First-principles data

CeB6 in Pm-3m, +0.5% uniaxial strain along [111] | GGA-PBE | average volume per atom 10 Å³/atom [expt.: unstrained CeB6 (Pm-3m): volume 10.12 Å³/atom (165 K, diffraction)]
ZnInAlO4 in Imma, -3% uniaxial strain along [010] | r²SCAN | average volume per atom 11 Å³/atom
NaMnH3 in Pm-3m, cubic | r²SCAN (remark: not the ground state) | average volume per atom 10 Å³/atom
Ta3Mo2C5 in Immm | MACE-MPA-0 (machine-learned potential) | average volume per atom 11 Å³/atom
TiCu in P-6m2, hexagonal | revPBE | average volume per atom 15 Å³/atom [expt.: TiCu (P4/mmm): volume 14.08 Å³/atom (diffraction)]
Ca4CI4 in I4/mmm, tetragonal, under an applied pressure of 3 GPa | SevenNet-0 (machine-learned potential) | average volume per atom 28 Å³/atom
InBi in P4/nmm, tetragonal | revPBE | average volume per atom 32 Å³/atom [expt.: volume 29.88 Å³/atom (diffraction)]
HfPtSi in Pnma, orthorhombic, -3% uniaxial deformation along [001] | GGA-PBEsol | average volume per atom 16 Å³/atom [expt.: unstrained HfPtSi (Pnma): volume 15.91 Å³/atom (diffraction)]
Li2GeMoO6 in R-3, rhombohedral | GGA-PBEsol | average volume per atom 9 Å³/atom
AlBN2 in Cm, -1.6% biaxial strain in the (100) plane | PET-MAD-S 1.6 (machine-learned potential) | average volume per atom 9 Å³/atom
fluorite MgF2 in Fm-3m, cubic | PET-OMat-S+D3(BJ) (machine-learned potential) | average volume per atom 10 Å³/atom [expt.: MgF2 (P42/mnm): volume 10.73 Å³/atom (diffraction)]
InGaPAs in Pmm2, orthorhombic, -0.5% isotropic strain within the (100) plane | GGA-PBE | average volume per atom 25 Å³/atom